First-principles data

At the PBEsol+SOC level, PaCl4 in I41/amd (remark: doubtful) shows a largest local magnetic moment (spin contribution) of 0.493 μ_B and a highest atom-resolved orbital moment mL in absolute value of 1.053 μ_B.

At the DFT-HSE06 level, a (110)-oriented surface of PdCrO4 in I41md (thickness t = 8.9 Å) shows a largest local magnetic moment (spin contribution) of 1.850 μ_B.

According to PBEsol+SOC, Mg5NiO6 in C2/m has a largest local magnetic moment (spin contribution) of 1.520 μ_B and a highest atom-resolved orbital moment mL in absolute value of 0.132 μ_B.

At the DFT-HSE06 level, Y4FeGa12 in Im-3m shows a largest local magnetic moment (spin contribution) of 2.834 μ_B.

According to DFT-r2SCAN, neutral antisite lithium on the ruthenium sublattice (LiRu) in LiCa2RuO6 in P21/c (simulation box of 40 atoms) has a largest local magnetic moment (spin contribution) of 0.678 μ_B.

At the HSE12 level, Hf3VS8 in P2/m shows a largest local magnetic moment (spin contribution) of 1.104 μ_B.

At the HSE03 level, a (11-20)-oriented surface of Mn2SnF6 in P-31m (thickness t = 11.1 Å) shows a largest local magnetic moment (spin contribution) of 4.420 μ_B.

According to BEEF-vdW, Ac2MnNiO6 in C2/m has a largest local magnetic moment (spin contribution) of 2.903 μ_B.

According to DFT-PBEsol, MgCoCrS4 in Imma has a largest local magnetic moment (spin contribution) of 2.686 μ_B.

At the WC level, grattarolaite (Fe3PO7) in R3m (remark: not the ground state) shows a largest local magnetic moment (spin contribution) of 3.984 μ_B. Measurements on it find an ordered moment of 4.14 μB (for Fe, at 4.5 K, by neutron diffraction, on a powder).

According to mBJ, KBaVF6 in P3m1 has a largest local magnetic moment (spin contribution) of 1.769 μ_B.

At the DFT-PBEsol level, the (100) surface of NiNbO4 in I41md (9.8 Å film) shows a largest local magnetic moment (spin contribution) of 1.229 μ_B.